Computed values

crystal, space group, case, functional, remark, result, measured
MgAl2Se4, P-42m, "sulfur replacing selenium, 1 in 16", PBEsol, -, substitution energy -0.40 eV, -
Cu4Ge2S2Te3Se, P1, -, PBEsol, -, ΔEf -0.16 eV per atom, -
RbNaCdO2, C2/c, -, PBEsol, -, "speed of sound (shear waves, polycrystal) 1.550 km/s; elastic Debye temperature θD 199.9 K", -
LaNiBN, P4/nmm, -, MACE-MPA-0 (machine-learned potential), -, mean atomic volume 13.2 Å³ per atom, volume 13.29 Å³/atom (diffraction)
Zr3Ti2Ag, P4/mmm, -, HSE12, -, calculated band-gap energy 0.00 eV, -
C3Se2Cl4, P2_1/m, "neutral carbon vacancy (next to 2 C), 36-atom cell, from the pure elements", HSE06+D3(BJ), doubtful: it includes the strain energy of another functional's geometry, E_form 2.17 eV, -
LaIrSbO6 (11-20) surface, P312, 10.6 Å film, HSE06, -, calculated band-gap energy 0.36 eV, -
D88 V5Si3, -, "arsenic replacing silicon, 1 in 12", r2SCAN+rVV10, -, substitution energy 0.13 eV, -
La2CoPdC, P4/mmm, "zinc replacing palladium, 1 in 6", LDA, doubtful: it includes the strain energy of another functional's geometry, substitution energy 0.81 eV, -
PtInF6, C2/m, -, optB88-vdW, "doubtful: the average over energy may be far from the value at the Fermi level itself, and can even change the other way", DOS near EF (about ±0.2 eV) 0.560 states/eV per atom, -
LaHf2Zn9, R-3m, "neutral Hf vacancy, 36-atom cell, from the pure elements", r2SCAN, -, E_form 2.01 eV, -
Ba3LaSn2O9, P-3m1, "neutral oxygen vacancy (6-fold site), 30-atom cell, from the pure elements", r2SCAN+rVV10, -, E_form -0.06 eV, -
Lu2AlGaC2, Pm, -, PBEsol, -, DOS near EF (about ±0.4 eV) 0.124 states/eV per atom; Voigt–Reuss–Hill shear modulus 91.48 GPa; VRH Young's modulus 216.9 GPa; excess enthalpy over a mechanical mixture of Cmcm LuAlC and Cmcm LuGaC -5.047 meV atom⁻¹; Poisson's ratio (Voigt–Reuss–Hill average) 0.186; longitudinal sound velocity vl (polycrystalline) 5.184 km/s, -
Zr2Zn3Al3, Pmmm, "neutral antisite zinc on the zirconium sublattice, 32-atom cell", r2SCAN, -, average outward breathing displacement of the defect's nearest neighbours -0.034 Å; largest host-atom relaxation distance 0.059 Å, -
Rh10SiGe5, Pm, -, r2SCAN, -, mean atomic volume 14.1 Å³ per atom, -
delta-WN, -, "boron replacing nitrogen, 5.56% B", r2SCAN, -, "lattice constant a 2.865 Å; c-axis lattice parameter 2.877 Å; ⟨dNN⟩ (dopant site, 6-fold coordination) 2.197 Å; change in average atomic volume 0.452 %", -
Ni2Se3, R-3c, "neutral Se vacancy, 30-atom cell, Ni-rich", MACE-MPA-0 (machine-learned potential), -, E_form 0.48 eV, -
orthorhombic LaInO3, Pnma, "Y substituting for La, 1 in 8", HSE06, -, calculated widest band gap in the vicinity of the Fermi level 4.291 eV; calculated occupied-unoccupied gap 4.291 eV, -
LaAg8Te6 (10-11) surface, R-3, 12.6 Å film, HISS, doubtful: it includes the strain energy of another functional's geometry, surface energy 0.29 J m⁻², -
alpha-Ti (10-11) surface, P6_3/mmc, 19.8 Å film, PBEsol, -, work function Φ 4.11 eV, Ti (P63/mmc): work function 4.33 eV (clean surface in vacuum)
BiTaO4 (010) surface, Cm, 7.9 Å film, TM, doubtful: it includes the strain energy of another functional's geometry, surface energy 0.60 J m⁻², -
Be2H3BO5, P1, "neutral hydrogen vacancy (site 1 of 3), 33-atom cell", PBE0-1/3, -, calculated widest band gap in the vicinity of the Fermi level 4.532 eV; calculated occupied-unoccupied gap 4.080 eV; total magnetic moment per cell 1 μ_B, -
Hf5Se9Te, P3m1, -, r2SCAN+D3(BJ), -, DOS near EF (about ±0.4 eV) 0.155 states/eV per atom, -
Zr3Mn2Au (110) surface, P4/mmm, 4.5 Å film, PBEsol, -, surface energy 1.75 J m⁻², -
ZnCdGe2P2As2, C2, -, PBEsol, -, "speed of sound (shear waves, polycrystal) 2.767 km/s; elastic Debye temperature θD 326.1 K; harmonic mean of the directional hole effective masses 0.097 mₑ", -
Rb2Cd2SSe2, C2/m, -, PET-OMAD-S+D3(BJ) (machine-learned potential), -, "Voigt–Reuss–Hill shear modulus 11.40 GPa; VRH Young's modulus 30.00 GPa; Poisson's ratio (Voigt–Reuss–Hill average) 0.316; longitudinal sound velocity vl (polycrystalline) 2.957 km/s; speed of sound (shear waves, polycrystal) 1.533 km/s; elastic Debye temperature θD 167.0 K", -
Sc2In3Ga3N8, P3m1, "neutral indium vacancy (site 1 of 3), 48-atom cell", r2SCAN, -, total magnetic moment per cell 3 μ_B; largest local spin magnetic moment μ_spin 0.665 μ_B, -
TlSbO4 (100) surface, Cmmm, 3.4 Å film, PBEsol, -, average nearest-neighbor distance 2.071 Å; vertical distance between the film's topmost and bottommost nuclei 2.683 Å; separation of the closest pair of atoms 2.039 Å, -
InSeS, P2_1/c, "neutral selenium vacancy, 24-atom cell, from the pure elements", PBEsol, -, E_form 0.94 eV, -
MoPd2Au2, P-3m1, -, TM, -, DOS near EF (about ±0.4 eV) 0.726 states/eV per atom, -
KCd2Zn2As3 (11-20) surface, R-3m, 8.4 Å film, r2SCAN, -, calculated minimum direct band gap 0.961 eV, -
Pd2Au6Al (110) surface, C2/m, 11.6 Å film, PBEsol, -, average nearest-neighbor distance 2.626 Å; vertical distance between the film's topmost and bottommost nuclei 10.69 Å; separation of the closest pair of atoms 2.377 Å, -